Calculated properties

* CdAgCu (Imma, #74): r2SCAN near-Fermi-level density of states (DOS, window half-width ≈ 0.2 eV) 0.326 states/eV per atom
* Sr₂CeWS₆ (P4/mmm, #123), pressure: 8 GPa: PBEsol (remark: doubtful) near-Fermi-level density of states (DOS, window half-width ≈ 0.2 eV) 0.387 states/eV per atom, max. atomic spin moment m_s 0.000 Bohr magnetons
* MgAuBi (P4/nmm, #129): PBEsol near-Fermi-level density of states (DOS, window half-width ≈ 0.2 eV) 0.243 states/eV per atom
* Ta₃GeSi₅ (Cm, #8), in the W₃GeSi₅ lattice: TPSS near-Fermi-level density of states (DOS, window half-width ≈ 0.2 eV) 0.269 states/eV per atom
* Ru₂BSb (P2₁, #4): r2SCAN near-Fermi-level density of states (DOS, window half-width ≈ 0.2 eV) 0.621 states/eV per atom
* Mo2Ag2Cu (I4mm), +4.5% shear strain between [100] and [001]: PBE near-Fermi-level density of states (DOS, window half-width ≈ 0.2 eV) 0.769 states/eV per atom, energy relative to the unstrained structure 7.998 meV per atom, shear stress τ 3.654 GPa
* Ni₂Cu₃ (C2/m, #12), (100) in-plane biaxial strain of -0.75%: PBE (remark: doubtful) near-Fermi-level density of states (DOS, window half-width ≈ 0.2 eV) 0.766 states/eV per atom
* Ga₄C (P4̄3m, #215), pressure: 6 GPa: LDA near-Fermi-level density of states (DOS, window half-width ≈ 0.2 eV) 0.304 states/eV per atom
* Mn₂AlB₂ MAB phase (Cmmm, #65): AM05 near-Fermi-level density of states (DOS, window half-width ≈ 0.2 eV) 0.569 states/eV per atom, electron spin polarization in an energy window around E_F 18.57 %, max. atomic spin moment m_s 0.353 Bohr magnetons; vs measured: ordered moment 0.71 μB (for Mn, 1.6 K, neutron powder diffraction)
* MnP-type FeP, (010) in-plane biaxial strain of -2%: PBE (remark: doubtful) near-Fermi-level density of states (DOS, window half-width ≈ 0.2 eV) 0.361 states/eV per atom, energy relative to the unstrained structure 12.40 meV per atom
* V₂Ag₄GaSi (R3̄m, #166), in the Mn₂Ag₄GaSi lattice: LDA near-Fermi-level density of states (DOS, window half-width ≈ 0.2 eV) 0.991 states/eV per atom, electron spin polarization in an energy window around E_F 67.57 %, max. atomic spin moment m_s 2.329 Bohr magnetons
* Cs₂PtAuO₆ (Fm3̄m, #225), in the Cs₂PtAuF₆ lattice: PW91 near-Fermi-level density of states (DOS, window half-width ≈ 0.2 eV) 1.510 states/eV per atom
* WFeZn₂ (P4/mmm, #123): PW91 near-Fermi-level density of states (DOS, window half-width ≈ 0.2 eV) 0.484 states/eV per atom, avg. Fermi velocity v_F 4.637 10⁵ m/s, electron spin polarization in an energy window around E_F -2.22 %, max. atomic spin moment m_s 2.451 Bohr magnetons
* ordered GaAs₀.₂Sb₀.₈ (P4/mmm, #123), in the In₅AsSb₄ lattice: optB86b-vdW near-Fermi-level density of states (DOS, window half-width ≈ 0.2 eV) 0.492 states/eV per atom
* TaNbO4 (Cmmm): PBEsol near-Fermi-level density of states (DOS, window half-width ≈ 0.2 eV) 0.472 states/eV per atom
* Cd₂InAs (P6₃/mmc, #194), pressure: 2 GPa: r2SCAN near-Fermi-level density of states (DOS, window half-width ≈ 0.2 eV) 0.317 states/eV per atom
* LiOsO3 (R-3c), -1.5% biaxial strain in the (0001) plane: PBEsol near-Fermi-level density of states (DOS, window half-width ≈ 0.2 eV) 0.552 states/eV per atom, energy relative to the unstrained structure 4.234 meV per atom, average in-plane stress (tensile positive) -4.455 GPa
* AuCu3-type ScIn₃, -1.2% [111] uniaxial strain: PBE (remark: doubtful) near-Fermi-level density of states (DOS, window half-width ≈ 0.2 eV) 0.507 states/eV per atom, avg. Fermi velocity v_F 5.718 10⁵ m/s
* VWN2 (R-3m): PBE (remark: doubtful) near-Fermi-level density of states (DOS, window half-width ≈ 0.2 eV) 0.807 states/eV per atom, avg. Fermi velocity v_F 4.335 10⁵ m/s
* Co₂PI (P6̄m2, #187), in the Fe₂PI lattice: PBE near-Fermi-level density of states (DOS, window half-width ≈ 0.2 eV) 1.132 states/eV per atom, avg. Fermi velocity v_F 1.964 10⁵ m/s, electron spin polarization in an energy window around E_F -49.78 %, max. atomic spin moment m_s 0.523 Bohr magnetons
* 1T-TiSe₂, (0001) in-plane biaxial strain of +2%: r2SCAN near-Fermi-level density of states (DOS, window half-width ≈ 0.2 eV) 0.212 states/eV per atom, avg. Fermi velocity v_F 3.453 10⁵ m/s
* SmNiFeGa₂ (I4̄m2, #119), in the SmNiFeSn₂ lattice: PBEsol near-Fermi-level density of states (DOS, window half-width ≈ 0.2 eV) 2.692 states/eV per atom, electron spin polarization in an energy window around E_F 60.19 %, max. atomic spin moment m_s 5.424 Bohr magnetons
* Mg2AuAg (Fm-3m), -1.5% biaxial strain in the (111) plane: revPBE near-Fermi-level density of states (DOS, window half-width ≈ 0.2 eV) 0.273 states/eV per atom, avg. Fermi velocity v_F 12.81 10⁵ m/s, average in-plane stress (tensile positive) -2.361 GPa
* TiRu2Al (Fm-3m), on the lattice of TiNi2Al: BLYP near-Fermi-level density of states (DOS, window half-width ≈ 0.2 eV) 0.830 states/eV per atom, avg. Fermi velocity v_F 3.572 10⁵ m/s
* MnCoPt4Al2 (R-3m): PBEsol near-Fermi-level density of states (DOS, window half-width ≈ 0.2 eV) 0.895 states/eV per atom, electron spin polarization in an energy window around E_F -52.96 %, max. atomic spin moment m_s 3.683 Bohr magnetons
* SrSnNbTiO6 (F-43m), at 5 GPa: PBE near-Fermi-level density of states (DOS, window half-width ≈ 0.2 eV) 0.257 states/eV per atom
* NiAuSn₈ (C222, #21), (001) in-plane biaxial strain of +2%: PBEsol near-Fermi-level density of states (DOS, window half-width ≈ 0.2 eV) 0.437 states/eV per atom, average in-plane stress (tensile positive) 2.190 GPa
* ZrTi₂MoN₄ (R3m, #160), [0001]–[11̄00] shear strain: +3.38%: PBE near-Fermi-level density of states (DOS, window half-width ≈ 0.2 eV) 0.465 states/eV per atom, energy relative to the unstrained structure 6.984 meV per atom, shear stress τ 6.351 GPa
* CuIn₂ (Amm2, #38): PBE near-Fermi-level density of states (DOS, window half-width ≈ 0.2 eV) 0.397 states/eV per atom
* VS2 (P-3m1): LDA+SOC near-Fermi-level density of states (DOS, window half-width ≈ 0.2 eV) 0.679 states/eV per atom, avg. Fermi velocity v_F 3.457 10⁵ m/s
* NbWS3Se (P3m1): r²SCAN+rVV10 near-Fermi-level density of states (DOS, window half-width ≈ 0.2 eV) 0.437 states/eV per atom
* FePtNi2 (Pmm2): PBE near-Fermi-level density of states (DOS, window half-width ≈ 0.2 eV) 0.809 states/eV per atom, electron spin polarization in an energy window around E_F -56.24 %, max. atomic spin moment m_s 3.102 Bohr magnetons